At the PBE level, Cs2SnI6 (Fm-3m) (remark: doubtful) shows a G_VRH of 3.73 GPa, an isotropic Young's modulus in the Voigt–Reuss–Hill (VRH) scheme of 10.19 GPa, a stiffness matrix element C11 of 14.18 GPa, a stiffness matrix element C12 of 11.78 GPa, a stiffness matrix element C44 of 7.60 GPa and a Poisson's ratio ν_H in the Hill approximation of 0.365.
At the PBE+U level, Ni2SeO6 (P4_2/mnm, #136) shows a highest spin moment of any atom of 1.570 μB.
According to LDA (VWN), Co2FeCd (Fm-3m, #225) (in the Co2FeAl lattice) has a N(E) within ~0.2 eV of E_F of 0.728 states/eV per atom, an average Fermi velocity of 2.694 10⁵ m/s, a DOS spin polarization near E_F of -46.80 % and a highest spin moment of any atom of 2.594 μB.
According to r2SCAN, BiGaO3 (C2/m, #12) has a m_h* (harmonic average over directions) of 1.791 mₑ.
At the PW91 level, Ba2CuS3 (P-6) (on the lattice of Ba2CuSe3) shows a N(E) within ~0.2 eV of E_F of 0.750 states/eV per atom, a DOS spin polarization near E_F of -46.28 % and a highest spin moment of any atom of 0.308 μB.
At the PBE+D3(BJ) level, InGa3Te4 (P3m1) (remark: doubtful: the gap is so narrow that the bands may be inverted) shows a m_e* of 0.29 mₑ.
According to MACE-MPA-0 (machine-learned potential), La2FeAlO6 (P4/mmm) has a stiffness matrix element C44 of 107.5 GPa, a Poisson's ratio ν_H in the Hill approximation of 0.259, a polycrystalline longitudinal sound velocity of 6.922 km/s, a S-wave velocity of the polycrystalline material of 3.948 km/s and a Debye characteristic temperature from elastic data of 575.8 K.
At the PET-OMat-S (machine-learned potential) level, Ni3AuCu2Sn2 (Pm) (-2.4% biaxial strain in the (001) plane) shows a strain energy of 4.479 meV atom⁻¹ and an average in-plane stress (tensile positive) of -1.388 GPa.
At the PBE level, an isolated sheet of WReS4 shows an E_vac − E_F of 4.34 eV.
At the PBE level, BaAl2TiO6 (R32, #155) (remark: doubtful: it includes the strain energy of another functional's geometry) shows an enthalpy of formation of -2.61 eV atom⁻¹.
According to PBEsol, PbSnSTe (Cm, #8) has an enthalpy of formation of -0.40 eV atom⁻¹.
According to PBEsol, MnCo6Pt (P4/mmm) (+1.5% biaxial strain in the (100) plane) (remark: doubtful) has a highest spin moment of any atom of 1.730 μB.
At the PBEsol level, Be3ZnO4 (I-42m, #121) ((001) biaxial strain, ε = +1.5%) shows a length of lattice vector a of 4.087 Å, a unit-cell edge length c of 7.715 Å, a density of 4.032 g/cm³, an average nearest-neighbor distance of 1.701 Å, a minimum first-shell distance around O of 1.657 Å and a longest center-to-vertex distance in the O coordination polyhedron of 1.695 Å.
According to r2SCAN, cubic perovskite CsSnCl3 has a Poisson's ratio ν_H in the Hill approximation of 0.314, a polycrystalline longitudinal sound velocity of 3.434 km/s, a S-wave velocity of the polycrystalline material of 1.788 km/s and a Debye characteristic temperature from elastic data of 182.6 K.
At the BLYP level, ZrNb2N3 (Immm, #71) ((100) biaxial strain, ε = +2.4%) shows an average volume per atom of 12.2 Å³ per atom.
At the PET-OMat-S (machine-learned potential) level, Cu3Al (P4/mmm, #123) (ε_[001] = -1.5%, uniaxial) shows an average volume per atom of 12.4 Å³ per atom.
According to r2SCAN, Ti3VO6 (Cmmm, #65) has a magnetic moment per atom of 0.00 μB/atom.
According to WC, an isolated sheet of Tl2Se has a mean in-plane stiffness (2D Young's modulus) of 10.03 N/m.
According to PBEsol+U, CuAlAsCl (R3m, #160) ((0001) biaxial strain, ε = -1.2%) has a m_e* of 0.21 mₑ.
At the MACE-MPA-0 (machine-learned potential) level, Mo2Ni (P-3m1, #164) shows an enthalpy of formation of 0.25 eV atom⁻¹.
At the PBE+U level, TlNiZrF7 (Cmcm, #63) shows a highest spin moment of any atom of 1.860 μB.
At the PET-OMat-S (machine-learned potential) level, Ti2V2Si3Sn (Pm, #6) shows an average volume per atom of 15.5 Å³ per atom.
According to GFN1-xTB (tight binding), wurtzite InN (P63mc) (at 3 GPa) (remark: without LO-TO splitting) has a maximum zone-center phonon frequency (no LO-TO splitting) of 449 cm-1. As measured, InN (F-43m) has a highest zone-centre phonon of 457 cm⁻¹ (film, Raman scattering).
According to WC, HfZrVN3 (P3m1, #156) (remark: doubtful) has a N(E) within ~0.2 eV of E_F of 0.509 states/eV per atom.